Computed values

1. tetragonal manganese mercury sulfide (MnHg2S3) (I-4m2, tetragonal): DFT (r2SCAN) maximum local spin moment 4.029 μB
2. rhombohedral chromium gallium oxide (CrGaO3) (R3c, rhombohedral): DFT (PBEsol) maximum local spin moment 2.388 μB
3. EuPd2Si2 (I4/mmm), (100) surface, 4.2 Å film: DFT (PBE) maximum local spin moment 6.755 μB
4. Cr3Si (Fm-3m): DFT (PBEsol) (remark: doubtful) maximum local spin moment 0.575 μB
5. rhombohedral Ni3TeO6 (R3, rhombohedral): mBJ maximum local spin moment 1.787 μB [lab value: ordered moment 2.03 μB (for Ni, neutron powder diffraction)]
6. InCo (Pm-3m), (110) surface, 8.7 Å film: DFT (PBEsol) (remark: doubtful) maximum local spin moment 0.626 μB
7. rhombohedral NaCoOTe (R3m, rhombohedral), (11-20) slab, 9.8 Å film: DFT (PBEsol) (remark: doubtful: the cells may differ in a second way, such as a distortion that only some of them made, so their differences needn't come from the stated change) maximum local spin moment 1.967 μB
8. C15b ZrNi5: DFT (PBE) maximum local spin moment 0.277 μB